First-principles data

We ran r2SCAN on neutral oxygen in an interstitial position (O(i)) in tetragonal SrInBi2 (#123) (32-atom cell) and found that its density of states within about 0.4 eV of the Fermi level is 0.436 states/eV per atom.
We ran PET-MAD-S 1.6 (machine-learned potential) on a neutral rhodium monovacancy (V(Rh)) (site 2 of 2) in orthorhombic Rh2Sb (#62) (24-atom cell, Rh-rich) and found that its defect formation energy is 0.6 eV.
When a neutral oxygen monovacancy (V(O)) (site 4 of 10) in monoclinic K2Cr3O10 (#14) (60-atom cell) is calculated with HSE12, the computed gap between filled and empty levels is 2.307 eV, the net spin moment of the cell is 2 μB and the largest spin moment on one atom is 0.891 μB.
When an aluminum substitutional on tantalum (Al(Ta)) in trigonal TaB2 (#164) (1 in 18) is calculated with PBEsol, the substitution energy is 2.1 eV.
When triclinic CrAu8Ag2 (#2) is calculated with PBEsol+DMFT (remark: not the ground state), the largest lasting moment of a d shell in the paramagnet is 4.409 μB and the largest instantaneous moment of a d shell is 4.481 μB.
When trigonal Ti2Co5Ag3 (#156) is calculated with PET-OMat-S (machine-learned potential), the energy of formation is 0.3 eV per atom.
We ran DD-RSH-CAM on a zirconium substitutional on aluminum (Zr(Al)) in monoclinic WAlO4 (#12) (1 in 6) (remark: doubtful: the cell's symmetry or starting geometry may have kept it from a lower structure) and found that its computed widest gap near the Fermi level is 1.134 eV, its computed gap between filled and empty levels is 0.723 eV, its net spin moment of the cell is 3 μB and its largest spin moment on one atom is 0.554 μB.
When undoped CaMoO4 (I41/a) is measured, the band gap is 3.87 eV (powder, optical band gap). We ran HSE06 on a selenium substitutional on oxygen (Se(O)) in powellite (CaMoO4) (1 in 16) and found that its computed widest gap near the Fermi level is 3.168 eV and its computed gap between filled and empty levels is 3.168 eV.
When Ca2Mg10Al3Ga (C2) is calculated with PBEsol, the mean distance from Ga to its 9 nearest neighbours is 2.912 Å and the mean distance from Al to its 9 nearest neighbours is 2.952 Å.
We ran HISS+SOC on a (110)-oriented film of Sc2PtPd (about 9 Å thick, with Ni for the outermost Pd) and found that its computed band gap is 0.0 eV.
When the (100) surface of SrMgSn (Pnma) (8.1 Å film) is calculated with SCAN+rVV10 (remark: doubtful: it includes the strain energy of another functional's geometry), the surface energy is 1.1 J/m².
When a phosphorus substitutional on sulfur (P(S)) (5-fold site) in orthorhombic LaAuS2 (#57) (1 in 16) is calculated with HSE06, the substitution energy is 2.6 eV.
We ran r2SCAN on the (001) surface of Ni4ZnO5 (Immm) (21.9 Å film) (remark: not the ground state) and found that its electron affinity is 4.3 eV.
When triclinic Mg4Al8Ti4SO23 (#1) is calculated with HSE06, the lattice constant a is 7.181 Å, the lattice constant b is 7.333 Å and the lattice constant c is 7.343 Å.
We ran r2SCAN on Sc4FeZn3 (P4/mmm) and found that its volume is 18 Å³ per atom.
We ran rev-vdW-DF2 on an isolated sheet of trigonal Ge2Sb2Se5 (#164) (1 layer) and found that its ionization potential is 5.5 eV.